{"compound": "Ag2 Cd1 S1 Se3 Sn1", "space_group": "Amm2, No. 38", "method": "r2SCAN", "density of states N(E) averaged over approximately E_F ± 0.4 eV [states/eV per atom]": 0.272}
{"compound": "In2Au4SbBi", "space_group": "Cccm", "method": "PBEsol", "remark": "doubtful", "density of states N(E) averaged over approximately E_F ± 0.4 eV [states/eV per atom]": 0.406}
{"compound": "D019 Fe3Ge", "space_group": "P63/mmc", "system": "spins parallel", "measured": "Fe3Ge (hexagonal kagome, Mn3Sn type, P63/mmc): ordered moment 2 μB (for Fe)", "method": "r2SCAN", "density of states N(E) averaged over approximately E_F ± 0.4 eV [states/eV per atom]": 0.573, "near-E_F spin polarization [%]": -28.48, "maximum local spin moment [μB]": 2.691}
{"compound": "Hf1 Pb2 Pd9", "space_group": "P-3m1, No. 164", "method": "LDA", "density of states N(E) averaged over approximately E_F ± 0.4 eV [states/eV per atom]": 0.238}
{"compound": "LiNbIrAl", "space_group": "P4/nmm", "method": "SCAN", "density of states N(E) averaged over approximately E_F ± 0.4 eV [states/eV per atom]": 0.518}
{"compound": "Mo3 Re1 Sn4 W4", "space_group": "Amm2, No. 38", "system": "-0.75% (100) biaxial strain", "method": "LDA", "density of states N(E) averaged over approximately E_F ± 0.4 eV [states/eV per atom]": 0.436}
{"compound": "Al13P2", "space_group": "R-3m", "method": "r2SCAN", "density of states N(E) averaged over approximately E_F ± 0.4 eV [states/eV per atom]": 0.347}
{"compound": "C8 Si7 V1", "space_group": "P3m1, No. 156", "method": "PBEsol", "density of states N(E) averaged over approximately E_F ± 0.4 eV [states/eV per atom]": 0.131, "near-E_F spin polarization [%]": 2.44, "maximum local spin moment [μB]": 0.389}
{"compound": "Ag8In3Sn", "space_group": "R3m", "method": "HSE06", "density of states N(E) averaged over approximately E_F ± 0.4 eV [states/eV per atom]": 0.301}
{"compound": "Co1 In3", "space_group": "P42/mnm, No. 136", "system": "uniaxially strained by +2.25% along [110], zero transverse strain", "method": "r2SCAN", "remark": "doubtful: the average over energy may be far from the value at the Fermi level itself, and can even change the other way", "density of states N(E) averaged over approximately E_F ± 0.4 eV [states/eV per atom]": 0.433}
{"compound": "Al6 Cu1 La6 Pd1 Si4", "space_group": "P-62m, No. 189", "method": "PBEsol", "density of states N(E) averaged over approximately E_F ± 0.4 eV [states/eV per atom]": 0.502}
{"compound": "NbW2MoSe8", "space_group": "P3m1", "method": "r2SCAN+rVV10", "density of states N(E) averaged over approximately E_F ± 0.4 eV [states/eV per atom]": 0.224, "Hill-averaged shear modulus G_H [GPa]": 33.50, "VRH Young's modulus [GPa]": 82.33, "C11 [GPa]": 183.4, "C12 [GPa]": 47.56, "C13 [GPa]": 10.99}